Simulation summary

Task: estimate the r2SCAN+rVV10 result for triclinic (C₆H₁₀N₂)Br₂ (P1̄).
Answer: average volume per atom 10.4 Å³ per atom
As measured, it has a volume of 10.66 Å³/atom (100 K, diffraction).